HSE06 predicts that K4Ta3NbO12 in Im-3m (-1% biaxial strain in the (111) plane) has a lattice constant a of 7.940 Å, a density of 6.531 g/cm³, a mean distance to the nearest neighbour of 2.145 Å, a shortest distance from O to its first shell of neighbours of 1.982 Å, a longest distance from O to its first shell of neighbours of 1.988 Å and a strain normal to the (111) plane of 0.788 %.
HSE06 gives Ti2VMoS8 in Pmm2 (remark: doubtful: the run may have ended in a false, metastable or unconverged electronic or spin state) a density of states within about 0.4 eV of the Fermi level of 0.152 states/eV per atom.
OFR2 predicts that AgAuCu3In in P-3m1 (P-3m1 order with 100% unlike pairs) (remark: doubtful: it includes the strain energy of another functional's geometry) has a formation energy of 0.00 eV/atom.
r2SCAN predicts that Sr3Cr2N8 in R-3m has a net magnetic moment of 0.46 μB/atom.
r2SCAN predicts that Mo4CrMn3 in P4/mmm (+1% biaxial strain in the (001) plane) (remark: doubtful) has a volume of 14.2 Å³/atom.
HSEsol gives CoFe8Pt3 in P2/m a density of states within about 0.4 eV of the Fermi level of 0.288 states/eV per atom, a spin polarisation near the Fermi level of -36.74 % and a largest spin moment on one atom of 3.435 μB.
r²SCAN+D3(BJ) predicts that Ti2Sn3S5Se5 in Cm has a calculated band gap of 0.50 eV.
HSE06 predicts that In3GaN3Sb in P3m1 has a density of states within about 0.2 eV of the Fermi level of 0.139 states/eV per atom.
r²SCAN+D3(BJ) predicts that Mg2SiS4 in P-3m1 (+1% uniaxial strain along [11-20]) has a mean electron effective mass of 0.34 m_e.
PBEsol predicts that Cu3In2Bi in Amm2 has a volume of 19.0 Å³/atom.
HSE06 predicts that SrPbO3 in Imma has a calculated smallest direct gap of 1.065 eV. When SrPbO3 (Pnma) is measured, the band gap is 1.76 eV (optical).
PBEsol predicts that MnCoGa in I4mm has a magnetocrystalline anisotropy per volume (positive for an easy axis) of 0.642 MJ/m³, an orbital moment of the most magnetic element of 0.016 μB and a Poisson's ratio (Hill average) of 0.331.